crystal  space group  system  functional  remark  result  experimental value
rhombohedral ZnMgGe₂O₆  R3  -  SevenNet-l3i5 (machine-learned potential)  -  shear modulus (Hill average) 70.55 GPa; Young's modulus (Hill average) 184.7 GPa; elastic constant C11 316.4 GPa; elastic constant C12 133.6 GPa; elastic constant C13 78.58 GPa; elastic constant C33 254.6 GPa  -
rhombohedral VLiF₃  R3c  -  PBEsol+U  -  largest spin moment on one atom 2.753 μB  -
trigonal PbSiGe₂  P3m1  -  PET-OMAD-S (machine-learned potential)  -  volume 26.1 Å³ per atom  -
CaPd2As2  I4/mmm  -  r²SCAN  -  density of states within about 0.2 eV of the Fermi level 0.364 states/eV per atom  -
boron arsenide  -  (110) surface slab, ~14 Å thick, outermost As replaced by N  r²SCAN  -  calculated smallest direct gap 0.166 eV  -
orthorhombic Al₃P₂As  Imm2  (100) surface, 5.8 Å thick film  revPBE+D3(BJ)  -  electron affinity 4.90 eV  -
trigonal selenium  P3₁21  neutral V(Se), 27 atoms/cell  r2SCAN+D4  doubtful: the moment doesn't fit the electron count, so bands are partly filled on this k-mesh  net spin moment of the cell 0.666 μB; largest spin moment on one atom 0.118 μB  -
trigonal GaInAsSb  P3m1  (112̄0) surface, 4.4 Å thick film  GGA-PBE  -  electron affinity 3.73 eV  -
rhombohedral bismuth  -  (112̄0) surface, 11.3 Å thick film  GGA-PBE  doubtful: it includes the strain energy of another functional's geometry  surface energy 0.34 J/m²  Bi (phase not stated): mean surface energy 0.5 J/m² (513 K)
orthorhombic Ni₂MnScP₂  Pmc2₁  (010) surface, 13.7 Å thick film  r²SCAN  -  calculated band gap 0.00 eV  -
monoclinic GaRu₂P  P2₁  (001) surface, 9.7 Å thick film  GGA-PBE  -  mean distance to the nearest neighbour 2.372 Å; distance between the film's outermost nuclei 8.105 Å; shortest distance between two atoms 2.294 Å  -
trigonal Mg₂SrSb₂  P3̄m1  Cd(Mg), site fraction 1/12  PET-OMat-S (machine-learned potential)  -  substitution energy 0.57 eV  -
B1 yttrium mononitride  -  (001) surface, 7.3 Å thick film  SCAN  -  ionization energy 3.29 eV  -
Bi2Te2Se  R-3m  sheet, 3 layers  DFT-LDA  -  ionization energy 5.24 eV  -
monoclinic TiZr₄HfN₆  Cm  S(N) (site 3 of 6), site fraction 1/18  r2SCAN+SOC  -  density of states within about 0.4 eV of the Fermi level 0.303 states/eV per atom  -
orthorhombic Sn₂AuSb₂  Aea2  -  GGA-PBE  -  calculated band gap 0.00 eV  -
tetragonal strontium hafnate  -  -  revPBE  -  calculated band gap 4.10 eV  SrHfO3 (cubic perovskite, Pm-3m): band gap 6.1 eV
Al2Ga4P3As3  P1  -  PBEsol+D3  -  calculated band gap 1.29 eV  -
orthorhombic ZrCs₂PAs  Immm  -  GGA-PBE  -  formation energy -0.28 eV per atom  -
hexagonal boron nitride  P6̄m2  free-standing 2D crystal, 1 monolayer  r2SCAN+rVV10  -  ionization energy 6.04 eV  -
rhombohedral NbHfCN  R3m  Bi(Nb), site fraction 1/7  GGA-PBE  -  density of states within about 0.4 eV of the Fermi level 0.294 states/eV per atom  -
BiSbSeTe2  -  neutral Te vacancy (next to 2 Bi and 1 Sb) in a sheet, 20-atom cell  GGA-PBEsol  doubtful  electron affinity 4.24 eV  -
α-molybdenum diboride  -  (112̄0) surface, 6.0 Å thick film  SevenNet-0 (machine-learned potential)  -  surface energy 1.26 J/m²  -
B2 RhSc  Pm3̄m  neutral Rh(Sc), 32 atoms/cell  LDA (VWN)  doubtful  net spin moment of the cell 0.004 μB  -
orthorhombic chlorine trifluoride  Cmc2₁  -  rev-vdW-DF2  -  volume 14.6 Å³ per atom  ClF3 (P21/c): volume 16.09 Å³/atom (diffraction)
tetragonal LaSi₂NbO₈  I4̄m2  (100) surface, 10.3 Å thick film  GGA-PBE  doubtful: it includes the strain energy of another functional's geometry  surface energy 0.33 J/m²  -
InGaO3  R-3  -  PBE+D3  doubtful: it includes the strain energy of another functional's geometry  formation energy -1.67 eV per atom  -
AlNbTe4  P2/m  sheet, 2 layers  PBE+D3(BJ)  -  calculated band gap 0.00 eV  -
tetragonal Ni₂SrGe₂  I4/mmm  (100) surface, 8.3 Å thick film  GGA-PBE  -  work function 3.88 eV  -
AlBN₂  -  free-standing 2D crystal  WC  -  electron affinity 1.95 eV  -
beta-InSe  P63/mmc  sheet, 1 layer  PBEsol+D3  -  cleavage energy 0.40 J/m²  -
tetragonal Ba₂F₂ClI  P4mm  -  SevenNet-l3i5 (machine-learned potential)  -  volume 28.4 Å³ per atom  -